Simulation summary

We ran HSEsol on Mg2SeS (R-3m, rhombohedral) and found that its computed direct gap Eg^dir is 3.73 eV, its volumetric mass density is 3.57 g/cc and its E_hull (compound itself excluded from the hull) is 12 meV/atom.
We ran HSE06 on Cu2HgSnSe3S (Cm, monoclinic) and found that its computed direct gap Eg^dir is 0.47 eV, its volumetric mass density is 6.17 g/cc and its E_hull (compound itself excluded from the hull) is 3 meV/atom.
When Ba3Si6O9N4 (P3, trigonal) is calculated with HSE06, the computed direct gap Eg^dir is 6.29 eV, the computed energy gap including spin-orbit interaction is 6.01 eV, the volumetric mass density is 4.17 g/cc and the E_hull (compound itself excluded from the hull) is -12 meV/atom.
We ran HSEsol on BaCuSe2 (P21/c, monoclinic) and found that its computed direct gap Eg^dir is 2.18 eV, its volumetric mass density is 6.12 g/cc and its E_hull (compound itself excluded from the hull) is 55 meV/atom.
We ran HSE06 on Y2HfO5 (Cmcm, orthorhombic) and found that its computed direct gap Eg^dir is 5.94 eV and its computed energy gap including spin-orbit interaction is 5.79 eV.
When NdH2Cl (R-3m, rhombohedral) is calculated with HSE06 (remark: 4f levels left out), the computed direct gap Eg^dir is 2.69 eV and the computed energy gap including spin-orbit interaction is 2.56 eV.
We ran HSE06 on Bi3AlO6 (Cmc21, orthorhombic) and found that its computed direct gap Eg^dir is 4.18 eV, its computed energy gap including spin-orbit interaction is 3.28 eV, its volumetric mass density is 8.05 g/cc and its E_hull (compound itself excluded from the hull) is 89 meV/atom.
We ran HSE06 on CaCu2O4 (I41/a) and found that its computed direct gap Eg^dir is 2.30 eV.
We ran HSE06 on NiAs-type magnesium telluride and found that its computed direct gap Eg^dir is 2.82 eV and its computed energy gap including spin-orbit interaction is 1.25 eV. In experiments on MgTe (F-43m), the band gap is 3.6 eV.
We ran HSE06 on CuGaSnS4 (I-4, tetragonal) and found that its computed direct gap Eg^dir is 2.09 eV and its computed energy gap including spin-orbit interaction is 2.09 eV.
We ran HSE06 on TlSr16Sc15O40 (Cm, monoclinic) and found that its computed direct gap Eg^dir is 4.39 eV and its computed energy gap including spin-orbit interaction is 4.37 eV.
We ran HSE06 on Fe2(C2O4)(HPO4)2·2H2O (P-1, triclinic) and found that its computed direct gap Eg^dir is 4.18 eV.
When Ge3As2Te6 (R-3m, rhombohedral) is calculated with HSE06+D3, the computed direct gap Eg^dir is 0.13 eV, the computed energy gap including spin-orbit interaction is 0.00 eV, the volumetric mass density is 6.74 g/cc and the E_hull (compound itself excluded from the hull) is 15 meV/atom. As measured, Ge3As2Te6 (R-3m) has a density of 6.29 g/cm³ (trigonal, X-ray density).
When AlSe (aluminum monoselenide) (R3m, rhombohedral) is calculated with HSE06, the computed direct gap Eg^dir is 2.94 eV.
When AgCu2SbS4 (I-42m, tetragonal) is calculated with HSE06, the computed direct gap Eg^dir is 0.70 eV and the computed energy gap including spin-orbit interaction is 0.70 eV.
We ran HSE06 on CaEr2Te4 (P2/m, monoclinic) (remark: 4f levels left out) and found that its computed direct gap Eg^dir is 1.20 eV.